| Compound | Symmetry | Theory | Result | experiment |
|---|---|---|---|---|
| rhombohedral CeInGa2I6 | R3 | r2SCAN+U shifted to the HSE06 gap | refractive index at long wavelengths 2.13; electronic permittivity 4.55; refractive index at 589 nm 2.24; birefringence at long wavelengths 0.002; birefringence at 589 nm 0.003; Abbe number 15 | - |
| monoclinic K3AlO3 | C2/m | r2SCAN | hole mass (at 4° from [101]) 11 m_e; hole mass (at 8° from [10−1]) 27 m_e; hole mass (along b) 28 m_e | - |
| tetragonal Zr2FeGa8 | P4/mmm | r2SCAN + spin-orbit coupling | magnetic anisotropy constant -0.23 MJ/m³; magnetic anisotropy energy -0.26 meV per magnetic atom | - |
| Ba2RhTaO6 | Fm-3m | r2SCAN | formation energy -2.73 eV per atom | - |
| triclinic Rb2HgAcF8 | P-1 | r2SCAN | magnetisation 0.052 T | - |
| orthorhombic ScCoGe3 | Cmmm | r2SCAN | states at the Fermi level per eV per atom of its element (Sc 3d) 0.74; states at the Fermi level per eV per atom of its element (Co 3d) 0.91; states at the Fermi level per eV per atom of its element (Ge 4s) 0.027; states at the Fermi level per eV per atom of its element (Ge 4p) 0.23 | - |
| rhombohedral Ra2SrV2O8 | R3m | r2SCAN | electron mass (in the ab plane) 3.1 m_e; electron mass (along c) 2.9 m_e | - |
| monoclinic ZrV3O9 | Cc | r2SCAN+U shifted to the HSE06 gap | refractive index at long wavelengths 2.08; electronic permittivity 4.32; refractive index at 589 nm 2.57; birefringence at long wavelengths 0.102; birefringence at 589 nm 0.527; onset of direct absorption at 1 per μm 2.04 eV | - |
| Ba2La3Sn4 | P21/c | r2SCAN | elastic constant (C46) -0.1 GPa | - |
| hexagonal GdPd2Al3 | P6/mmm | r2SCAN | width of hyperbolic range 0.00 eV; mean interband ε2 from 800 to 2500 nm 23 | - |
| orthorhombic Nd2Ir3Ge5 | Ibam | r2SCAN | nearest neighbours (Ir–Ge) 2.40 Å; nearest neighbours (Nd–Ge) 3.00 Å | - |
| monoclinic ScBr2Cl | C2/m | r2SCAN+rVV10 | bulk modulus 15 GPa | - |
| hexagonal SrCo3Si2 | P6/mmm | r2SCAN | width of hyperbolic range 0.00 eV; mean interband ε2 from 800 to 2500 nm 28 | - |
| orthorhombic Y6C4Te | Cmcm | r2SCAN | field gradient Vzz (Te) -12.4 ×10²¹ V/m²; field gradient's asymmetry (Te) 0.37 | - |
| C6H10CdCl4N2 | P21/c | r2SCAN+rVV10 | volume 12.0 Å³ per atom | volume = 12.26 Å³/atom (296 K, diffraction) |
| hexagonal TaNbGaC | P-6m2 | r2SCAN | field gradient Vzz (Ta) 8.69 ×10²¹ V/m²; field gradient's asymmetry (Ta) 0.00; quadrupole coupling size (Ta) 666 MHz; highest NQR line (Ta) 143 MHz; field gradient Vzz (Nb) 3.46 ×10²¹ V/m²; field gradient's asymmetry (Nb) 0.00 | - |
| monoclinic Tl5USe5 | C2/m | r2SCAN+rVV10 | mean Bader basin volume (Tl) 33.3 Å³; mean Bader basin volume (U) 20.5 Å³; mean Bader basin volume (Se) 32.1 Å³ | - |
| orthorhombic BaZnGa2Si | Imm2 | r2SCAN | mean Bader basin volume (Ba) 25.2 Å³; mean Bader basin volume (Zn) 17.8 Å³; mean Bader basin volume (Ga) 20.2 Å³; mean Bader basin volume (Si) 23.6 Å³ | - |
| Sc2Pt5Au | Pbam | r2SCAN | field gradient Vzz (Sc) -0.35 ×10²¹ V/m²; field gradient's asymmetry (Sc) 0.06; quadrupole coupling size (Sc) 1.87 MHz; highest NQR line (Sc) 0.400 MHz | - |
| triclinic C15H13N3O2 | P-1 | r2SCAN+rVV10 | shear modulus 6.0 GPa; Young's modulus 15.5 GPa; Poisson ratio 0.29; density 1.46 g/cm³; hydrostatic bulk modulus 11.3 GPa; universal anisotropy index 2.3 | - |
| orthorhombic Mg14VZn | Amm2 | r2SCAN | volume 21.3 Å³ per atom | - |
| Cu3Mo2O9 | Pnma | r2SCAN+U | Curie Weiss temperature -23 K | - |
| orthorhombic RbSi2O4(OH) | Pna2_1 | r2SCAN | electron density of states mass 0.49 m_e; effective density of conduction states at 300 K 8.7e+18 per cm³; distance to the next conduction band 0.88 eV; hole mass 13 m_e; hole density of states mass 13 m_e; effective density of valence states at 300 K 1.1e+21 per cm³ | - |
| orthorhombic Cs2Ag2PaTe4 | C222 | r2SCAN+rVV10 | energy above hull 132 meV/atom; cohesive energy 3.58 eV/atom; density 5.91 g/cm³; formation energy with spin-orbit coupling -0.824 eV/atom | - |